Computed values

AlB2-type ZrB2 [P6/mmm]; PET-OMAD-S (machine-learned potential); VRH shear modulus G: 201.2 GPa; aggregate Young's modulus Y (VRH): 463.1 GPa; C11: 512.5 GPa; C12: 48.81 GPa; C13: 129.3 GPa; C33: 356.6 GPa [experimental value: shear modulus = 221 GPa, Young's modulus = 500 GPa (298 K, common value for TiB2, ZrB2 and HfB2), C11 = 567.8 GPa (single crystal, 300 K), C12 = 56.9 GPa (single crystal, 300 K), C13 = 120.5 GPa (single crystal, 300 K), C33 = 436 GPa (hexagonal)]
rutile tin dioxide, biaxially strained by +3% in the (001) plane; LDA (remark: without LO-TO splitting); top zone-centre optical mode: 704 cm-1 [experimental value: unstrained SnO2 (rutile, P42/mnm): highest zone-centre phonon = 779.2 cm⁻¹ (powder, Raman)]
K4SrSe2F2 [P4/mmm], +2.4% uniaxial strain along [001], other dimensions held; SevenNet-l3i5+D3(BJ) (machine-learned potential); energy difference ΔE with respect to the unstrained lattice: 0.870 meV per atom; uniaxial stress σ (positive in tension): 0.306 GPa
trigonal Hg2Zn2S3Se [P3m1]; revPBE+D3(BJ); VRH shear modulus G: 17.79 GPa; aggregate Young's modulus Y (VRH): 48.64 GPa; C11: 79.90 GPa; C12: 48.61 GPa; C13: 45.62 GPa; C33: 118.3 GPa